Computed values

* Pb6(BAs4O16)(AsO4) in P-4, #81: r²SCAN shifted to the HSE06 gap n_∞ 1.94, high-frequency relative permittivity 3.75, refractive index n (λ = 589 nm) 1.98, Δn(λ → ∞) 0.006, birefringence value (Δn) at λ = 589 nm 0.007, ν_d 29
* LiZn2F5 in Cmcm, #63: r²SCAN shifted to the HSE06 gap n_∞ 1.43, high-frequency relative permittivity 2.05, refractive index n (λ = 589 nm) 1.44, Δn(λ → ∞) 0.001, birefringence value (Δn) at λ = 589 nm 0.001, ν_d 89
* 2H-indium monoarsenide: r²SCAN+rVV10 bulk modulus B_0 60 GPa; vs measured: InAs (F-43m): bulk modulus = 58 GPa
* Y2Pd4Pt2B in I4/mmm, #139: r²SCAN unscreened Drude ħω_p 3.21 eV, smallest eigenvalue of the unscreened plasma frequency tensor 2.74 eV, energy of the lowest-lying plasmon 12.00 eV, total solar absorptance of an opaque surface 45 %, T_lum (film thickness 10 nm) 20 %, bandwidth of hyperbolic dispersion 0.00 eV